DFT-r2SCAN gives a neutral N vacancy (next to 6 In) in YIn3N4 (Pm-3m) (32-atom cell, from the pure elements) a formation energy of 1.92 eV.
DFT-r2SCAN predicts that a Ti_In center (site 2 of 5) in In5AlP2As4 (P3m1) (20% Ti substitution) has a lattice constant a of 4.171 Å, a lattice constant c of 20.71 Å, a mean distance from the doped site to its 4 nearest neighbours of 2.529 Å and a change in volume per atom of -2.240 %.
DFT-PBEsol predicts that a Ga_Sn center in NbNi2Sn (Fm-3m) (1 out of 8) (remark: doubtful) has a density of states within about 0.4 eV of the Fermi level of 0.600 states/eV per atom.
DFT-HSE06 gives the (100) facet of Ni3Al2 (Fdd2) (film 8.4 angstroms in thickness) a theoretical band gap of 0.00 eV.
DFT-PBEsol predicts that a neutral Co-on-Cu antisite in Ru2CoCu (P-6m2) (36-atom cell, from the pure elements) has a formation energy of 0.01 eV.
r2SCAN+rVV10 gives Sc2PdCu2 (P4/mbm) a formation energy of -0.42 eV per atom.
DFT-HSE06 predicts that the (010) facet of Sc6SiS5 (C2/m) (film 5.5 angstroms in thickness) has a theoretical band gap of 0.00 eV.
DFT-PBEsol predicts that a V_Na^{0} center (site 2 of 2) in Na2NiSnO4 (P2/m) (32-atom host supercell) has a net spin moment of the cell of 7 μB and a largest spin moment on one atom of 1.461 μB.
DFT-HSE06 gives a P_As center (site 2 of 3) in La2RuNi3As4 (C222) (1 out of 12) a density of states within about 0.4 eV of the Fermi level of 0.380 states/eV per atom.
DFT-HSE06 gives RhPb2 (I4/mcm) a volume of 21.8 Å³ per atom. In the lab, it shows a volume of 21.64 Å³/atom (diffraction).
DFT-PBEsol gives the (100) surface of TlHF2 (I4/mcm) (8.8 Å film) an ionization energy of 6.85 eV.
PBEsol+SOC gives a Bi_U^{0} center in UBiTe (P4/nmm) (24-atom host supercell) a density of states within about 0.4 eV of the Fermi level of 1.722 states/eV per atom, a net spin moment of the cell of 14.91 μB, a largest spin moment on one atom of 2.053 μB and a largest orbital moment on one atom, in size of 3.336 μB.